[HSE06] GaAg4Y (space group F-43m): computed E_gap = 0.0 eV
[TASK] 2H-MoTe2 (space group P63/mmc), +1% uniaxial strain along [11-20], other dimensions held: computed E_gap = 1.0 eV; vs lab value: unstrained MoTe2 (2H hexagonal, P63/mmc): band gap 0.83 eV
[rSCAN] B2 GaCo (space group Pm-3m): computed E_gap = 0.0 eV
[LDA] Ga3BSb4 (space group P-4m2): computed E_gap = 0.0 eV